Computed values

The (100) surface of CuCoSe2 in P-42m was studied in r2SCAN, where its surface energy σ equals 0.5 J/m².
Ba2HfIrO6 in Fm-3m was studied in r2SCAN, where its ΔHf equals -2.7 eV per atom.
Sr2LaSbO6 in P2_1/c was studied in HSE06, where its calculated smallest direct band-gap energy Eg,dir equals 5.72 eV and its calculated Eg (with SOC) equals 5.51 eV.
Within HSEsol, BaSb2Te4 in P2_1/c is found to have a calculated smallest direct band-gap energy Eg,dir of 1.16 eV, a calculated Eg (with SOC) of 0.74 eV, a crystal density of 6.08 g/cc and an E_compound − E_competing phases of 11 meV atom⁻¹.
SiO in I4/mcm was studied in r2SCAN, where its mean atomic volume equals 18 Å³/atom.
BiAuO2 in P2_1/m was studied in r2SCAN, where its net magnetization equals 0.0 μB/atom.
Cu2BeO4 in Fd-3m (transition: Curie) was studied in HSE06 fit to orders, where its mean-field TC from exchange constants fitted to HSE06 energies of magnetic configurations equals 405 K, its Weiss temperature θ from exchange constants fitted to HSE06 spin-configuration energies equals 405 K, its magnon band width W_mag (HSE06 fit to spin configurations) equals 184 meV and its HSE06 spin wave stiffness coefficient from exchange constants fitted to spin configurations equals 22 meV Å².
Measurements on BaMn2Sb2 (I4/mmm) find a band gap of 0.41 eV (tetragonal ThCr2Si2-type, four-probe electrical resistivity). Within HSE06, BaMn2Sb2 in I4/mmm is found to have a calculated smallest direct band-gap energy Eg,dir of 1.08 eV.
Be4BC2 in R-3m was studied in r2SCAN, where its net magnetization equals 0.0 μB/atom.
Within r2SCAN, LaTiRuO6 in P312 is found to have a net magnetic moment per magnetic atom with unconstrained spin directions of 0.00 Bohr magnetons.
YMnAsTe in Pmmn was studied in r2SCAN+rVV10, where its bulk modulus K equals 64 GPa.
Within r2SCAN, Mn3TiN3 in Pm-3m is found to have a mean atomic volume of 10 Å³/atom.